Computed values

ScGa2AlO6 [C2/c], F substituting for O (next to 1 Al, 1 Ga and 2 Sc), 4.17% F by HSE06 -> theoretical widest gap near the Fermi level 4.579 eV, theoretical gap between filled and empty levels 0.000 eV
InAlPSb [P2221], As substituting for Sb, 6.25% As by LC-ωPBE (remark: doubtful: differences from other cells or methods may come from unequal k-meshes, smearings or other settings) -> theoretical widest gap near the Fermi level 5.396 eV, theoretical gap between filled and empty levels 5.396 eV
Ga2Al3As5 [C2] by HSE06 -> theoretical widest gap near the Fermi level 2.079 eV, theoretical gap between filled and empty levels 2.079 eV
ZnSnSi2O7 [C2/c, no. 15], neutral Sn self-interstitial (Sn(i)), periodic cell with 44 atoms by CAM-B3LYP -> theoretical widest gap near the Fermi level 5.548 eV, theoretical gap between filled and empty levels 5.548 eV
mercury zinc selenide HgZnSe2 [P-4m2, no. 115] by HSE06 -> theoretical widest gap near the Fermi level 0.855 eV, theoretical gap between filled and empty levels 0.855 eV
chalcopyrite CuGaS2 [I-42d], Ge substituting for Ga, 1 in 8 by DD-RSH-CAM (remark: doubtful) -> theoretical widest gap near the Fermi level 0.924 eV, net spin moment of the cell 0.500 μB, largest spin moment on one atom 0.097 μB; vs observed: undoped CuGaS2 (chalcopyrite, I-42d): band gap = 2.49 eV (direct)
SrSnGeO5 [C2/c, no. 15], neutral H interstitial (H(i)), periodic cell with 32 atoms by r2SCAN -> theoretical widest gap near the Fermi level 3.085 eV, theoretical gap between filled and empty levels 0.000 eV
enargite Cu3AsS4, B-for-As substitution (BAs), site fraction 1/4 by TASK -> theoretical widest gap near the Fermi level 1.344 eV, theoretical gap between filled and empty levels 0.000 eV; vs observed: undoped Cu3AsS4 (Pmn21): band gap = 1.24 eV
delafossite AgInO2, Sb-for-In substitution (SbIn), Sb doping level: 7.69% by HSE06 -> theoretical widest gap near the Fermi level 1.022 eV; vs observed: undoped AgInO2 (α, delafossite, R-3m): band gap = 1.92 eV
ScAl2N3 [Cm], neutral N vacancy (site 1 of 6), 36-atom cell by B3LYP (remark: doubtful) -> theoretical widest gap near the Fermi level 1.688 eV
chalcopyrite AgGaTe2 by HSE06 -> theoretical widest gap near the Fermi level 1.221 eV, theoretical gap between filled and empty levels 1.221 eV; vs observed: band gap = 1.32 eV (chalcopyrite, direct)
Al2B3N5 [I-4m2], Ga substituting for B (site 2 of 2), 16.7% Ga by PBE0 -> theoretical widest gap near the Fermi level 4.721 eV, theoretical gap between filled and empty levels 4.721 eV
GaS [R-3m], Fe substituting for Ga, 1 in 14 by HSE06 (remark: doubtful) -> theoretical widest gap near the Fermi level 1.085 eV; vs observed: GaS (3-layer polytype, R-3m): band gap = 2.55 eV (film, room-temperature photoluminescence)
magnesium cadmium telluride MgCd2Te3 [P2_1, no. 4], neutral Te vacancy (VTe) (site 3 of 3), periodic cell with 24 atoms by r2SCAN -> theoretical widest gap near the Fermi level 1.660 eV, theoretical gap between filled and empty levels 1.660 eV
AlAsSe3 [C2/m, no. 12], neutral Se vacancy (VSe) (next to 2 Al and 1 As), periodic cell with 30 atoms by HSE06+D3(BJ) -> theoretical widest gap near the Fermi level 1.255 eV, theoretical gap between filled and empty levels 0.480 eV
Cu2ZnSnS4 [Pmn21], Si substituting for Sn, 1 in 4 by r2SCAN -> theoretical widest gap near the Fermi level 0.630 eV, theoretical gap between filled and empty levels 0.630 eV
scandium aluminum titanium oxide ScAlTiO5 [Cmc2_1, no. 36], F-for-O substitution (FO) (site 4 of 5), site fraction 1/30 by DD-RSH-CAM (remark: doubtful) -> theoretical widest gap near the Fermi level 4.479 eV
Ag3AsO4 [R3c] by HSE06 -> theoretical widest gap near the Fermi level 1.488 eV, theoretical gap between filled and empty levels 1.488 eV; vs observed: Ag3AsO4 (P-43n): band gap = 1.6 eV (powder)
alpha-Mg2C3, Re-for-Mg substitution (ReMg), Re doping level: 4.17% by LDA (remark: doubtful) -> theoretical widest gap near the Fermi level 0.325 eV
zinc tungsten nitride Zn3WN4 [Pmn2_1, no. 31] by HSE06 -> theoretical widest gap near the Fermi level 3.830 eV, theoretical gap between filled and empty levels 3.830 eV; vs observed: band gap = 4.0 eV (powder, diffuse reflectance)
francium silver hafnium selenide Fr2Ag2HfSe4 [C2, no. 5], Pt-for-Ag substitution (PtAg) (site 1 of 2), site fraction 1/8 by DD-RSH-CAM (remark: doubtful) -> theoretical widest gap near the Fermi level 2.082 eV
lithium strontium copper fluoride LiSrCuF6 [P312, no. 149], O-for-F substitution (OF), site fraction 1/18 by r2SCAN+rVV10 -> theoretical widest gap near the Fermi level 4.559 eV, theoretical gap between filled and empty levels 1.417 eV
CdZn5S4Se2 [Pm, no. 6], neutral Se-on-S antisite (SeS) (site 3 of 4), periodic cell with 24 atoms by DD-RSH-CAM -> theoretical widest gap near the Fermi level 3.203 eV, theoretical gap between filled and empty levels 3.203 eV
palladium silver oxide PdAgO2 [C2/m, no. 12] by SCAN -> theoretical widest gap near the Fermi level 0.408 eV, theoretical gap between filled and empty levels 0.408 eV